NaLiMn4S8 (F-43m), +1% biaxial strain in the (110) plane, other dimensions held by PBEsol => maximum local spin moment 2.526 μ_B, E(ε) − E(0) 1.628 meV per atom, mean biaxial stress (tension positive) 1.548 GPa
TiNb2HfO8 (Pmm2, No. 25) by optB88-vdW => maximum local spin moment 0.491 μ_B
BaEu2Au2 (R-3) by PBE+U => maximum local spin moment 6.780 μ_B
Ag2NiP2O7 (C2/c) by r2SCAN => maximum local spin moment 1.710 μ_B
AlRuTi2O6 (C2/m, No. 12), under 12 GPa by PBE (remark: doubtful) => maximum local spin moment 0.926 μ_B
AuPd7Gd6 (R-3, No. 148) by PBE+U => maximum local spin moment 6.940 μ_B
Sn12CoEu4 (Im-3m, No. 229) by PBE+U => maximum local spin moment 6.730 μ_B
LaBi2FeO6 (R3) by PBE => maximum local spin moment 3.906 μ_B
CoCdF4 (Cmmm, No. 65), ferromagnetic (010) planes stacked antiferromagnetically by PBEsol => maximum local spin moment 2.533 μ_B, energy difference ΔE relative to the calculation started from ferromagnetic (FM) order -3.89 meV per Co atom
MgCd2CoO4 (Cm) by HSEsol => maximum local spin moment 2.441 μ_B
FeO (I-4m2, No. 119) by HSEsol => maximum local spin moment 3.031 μ_B [experiment: FeO (Fm-3m): ordered moment 4.03 μB (for Fe, for the composition Fe₀.₉₉O, at 8 K, by neutron diffraction, on a powder)]
Co5Ca4AsP4 (Cmcm, No. 63) by PBE => maximum local spin moment 0.000 μ_B
IrFeP (Amm2, No. 38), under biaxial strain of -1% in the (001) plane by PBE => maximum local spin moment 2.359 μ_B, E(ε) − E(0) 1.885 meV per atom, mean biaxial stress (tension positive) -2.434 GPa
NbCrO4 (I-4m2, No. 119), (110) biaxial strain, ε∥ = +1%, ε⊥ = 0 by r2SCAN => maximum local spin moment 2.864 μ_B, E(ε) − E(0) 2.485 meV per atom, mean biaxial stress (tension positive) 3.732 GPa
La2FeScO6 (P4/mmm) by HSEsol (remark: doubtful) => maximum local spin moment 2.584 μ_B
Na4CuMnF8 (P4/mmm) by PBE+U => maximum local spin moment 4.640 μ_B
Ni2Ru4Cr6B (Fd-3m, No. 227) by PBE => maximum local spin moment 0.000 μ_B
V2La2O7 (I41/a, No. 88) by r2SCAN => maximum local spin moment 1.040 μ_B
Gd2CF2 (P-3m1, No. 164) by HSE06 => maximum local spin moment 6.867 μ_B
CoLiPO4 (Pnma, No. 62), uniaxial [010] strain of +3%, laterally clamped by PBE => maximum local spin moment 2.486 μ_B, E(ε) − E(0) 3.511 meV per atom, uniaxial stress (tension positive) 3.710 GPa [experiment: unstrained CoLiPO4 (olivine, Pnma): ordered moment 3.35 μB (for Co)]
Mn4Zn3CaO12 (Im-3, No. 204) by PBE+U => maximum local spin moment 3.190 μ_B
Hf2FeNaF11 (C2/m, No. 12) by PBE+U => maximum local spin moment 3.800 μ_B
NiPdFe2 (P3m1, No. 156), under 15 GPa by PBEsol (remark: doubtful: a reported test of magnetic order or of stability may not show what is said of it) => maximum local spin moment 0.662 μ_B
VMg2O4 (Fd-3m, No. 227), ferromagnetically ordered by revPBE => maximum local spin moment 0.943 μ_B